compound, space group, case, method, remark, result, measured
W₂S₃Te, C2/m, "two-dimensional (2D) nanosheet, layer count 1", HSE06+D3(BJ), doubtful, ionisation energy 6.2 eV, -
KInTe₂, I4/mcm, "neutral vacancy on the K sublattice, 32-atom supercell", DFT-r2SCAN, "doubtful: the moment doesn't fit the electron count, so bands are partly filled on this k-mesh", theoretical largest E_g near the Fermi energy 1.372 eV; theoretical highest occupied to lowest unoccupied eigenvalue gap 0.000 eV, -
(110) Ni₄Zn surface, I4/m, thickness t = 11.8 Å, DFT-HSE06, -, net magnetization 0.6 μ_B/atom, -
Pt₅Ni₂Si, Pbam, "neutral Si-on-Ni antisite, 32-atom supercell", r²SCAN+rVV10, -, DOS near E_F (about ±0.4 eV) 0.669 states/eV per atom; near-E_F spin polarization -45.01 %; total magnetic moment per cell 8.734 Bohr magnetons; max. atomic spin moment m_s 1.044 Bohr magnetons, -
RuAgCu₂, P3m1, -, DFT-HSE06, doubtful: it includes the strain energy of another functional's geometry, formation enthalpy 0.3 eV/atom, -
CsRbAuP, P2₁/m, "Ba at the Rb position, 1 out of 8", DFT-r2SCAN, doubtful, substitution energy 0.0 eV, -
Hf5TiC6, P4/mmm, "neutral Hf vacancy (site 3 of 3), 48-atom cell", DFT-r2SCAN, -, DOS near E_F (about ±0.4 eV) 0.191 states/eV per atom, -
(110) AgCu₉ surface, Pmmm, thickness t = 8.3 Å, DFT-HSE06, doubtful, DOS near E_F (about ±0.2 eV) 0.292 states/eV per atom, -
(101) W₃RuIr₂ surface, P4/mmm, thickness t = 8.0 Å, r²SCAN+SOC, -, theoretical band gap 0.0 eV, -
Sc₅SiS₅, C2/m, "Lu at the Sc position (site 1 of 3), 1 out of 20", DFT-HSE06, -, DOS near E_F (about ±0.4 eV) 0.182 states/eV per atom, -
VB₂ (vanadium diboride), P-3m1, "F at the B position, 1 out of 36", OFR2, doubtful: it includes the strain energy of another functional's geometry, substitution energy 2.8 eV, -
Ti₈CoRu₁₁Ir₄Al₈, I4mm, -, DFT-PBEsol, -, DOS near E_F (about ±0.4 eV) 0.305 states/eV per atom, -
Ni₃Sn₂, R-3m, -, DFT-r2SCAN, -, DOS near E_F (about ±0.2 eV) 0.558 states/eV per atom, -
Li₂CrO₄ (lithium chromate), R-3, "F at the O position (site 3 of 4), 1 out of 24", DFT-PBEsol, -, theoretical highest occupied to lowest unoccupied eigenvalue gap 0.128 eV, -
SrVO₃, P2₁/m, "Bi at the vanadium position, 1 out of 6", HSEsol, -, theoretical highest occupied to lowest unoccupied eigenvalue gap 1.832 eV; total magnetic moment per cell 4 Bohr magnetons; max. atomic spin moment m_s 0.782 Bohr magnetons, -
W₂SeTe₃, Pm, "two-dimensional (2D) nanosheet, layer count 1", r²SCAN-L, -, DOS near E_F (about ±0.2 eV) 0.170 states/eV per atom, -
(10-10) HfPo surface, P6₃/mmc, thickness t = 9.6 Å, TASK, "doubtful: the cells may differ in a second way, such as a distortion that only some of them made, so their differences needn't come from the stated change", electron work function 3.5 eV, -
Ti2NbRu6Al3, P-3m1, "(10-10) surface, 11.1 Å film", DFT-PBEsol, -, surface energy 2.9 J/m², -
Y₂PTe, R-3m, "neutral Y interstitial, vs. pure elements, 28 atoms/cell", DFT-PBEsol, -, defect formation energy 4.7 eV, -
Zr₄Nb₄Ni, I4/mmm, -, AM05, -, DOS near E_F (about ±0.4 eV) 1.288 states/eV per atom, -
IrGe₄, P3₁21, "Mo at the Ir position, 1 out of 6", HISS, -, DOS near E_F (about ±0.4 eV) 0.229 states/eV per atom, -
ilmenite zinc metastannate, -, "Co at the Sn position, 1 out of 8", DD-RSH-CAM, doubtful, theoretical largest E_g near the Fermi energy 4.594 eV, "undoped ZnSnO3 (R-3): band gap = 3.7 eV (powder, optical absorption)"
NaMg₂AlSe₂S₂, Fmm2, -, vdW-DF2, doubtful: it relaxed to a cell whose proportions differ from the given one's by over 8%, bulk modulus K 43 GPa, -
NiPdF₁₀, P-1, -, r²SCAN+D3(BJ), -, DOS near E_F (about ±0.4 eV) 0.623 states/eV per atom; near-E_F spin polarization -74.28 %; max. atomic spin moment m_s 1.314 Bohr magnetons, -
Ba₂SrFeSn₂O₉, P3m1, -, MS-PBEl, doubtful: it includes the strain energy of another functional's geometry, formation enthalpy -2.0 eV/atom, -
NbPdCu4, F-43m, "neutral Pd vacancy, 24-atom cell", DFT-r2SCAN, -, average outward breathing displacement of the defect's nearest neighbours -0.011 Å; maximum change in position of a host atom 0.013 Å, -
La2PdSi3, P6/mmm, "neutral Pd vacancy, 24-atom cell", rMGGAC, -, DOS near E_F (about ±0.4 eV) 0.425 states/eV per atom, -
PtNi3Cu2Al4, P3m1, "(11-20) surface, 6.0 Å film", DFT-HSE06, -, electron work function 4.6 eV, -
Zr₃Cr₂N₅, C2/m, -, DFT-r2SCAN, -, DOS near E_F (about ±0.4 eV) 0.350 states/eV per atom; near-E_F spin polarization 11.98 %; max. atomic spin moment m_s 2.517 Bohr magnetons, -
Nb₂WS₅Se, Cm, -, GFN1-xTB (tight binding), -, DOS near E_F (about ±0.4 eV) 0.869 states/eV per atom, -
(11-20) NiAuSnBi surface, P3m1, thickness t = 8.4 Å, HISS, -, DOS near E_F (about ±0.2 eV) 0.445 states/eV per atom, -
HfCoP, Pnma, "neutral Hf-on-Co antisite, vs. pure elements, 24 atoms/cell", r²SCAN+rVV10, -, defect formation energy 2.9 eV, -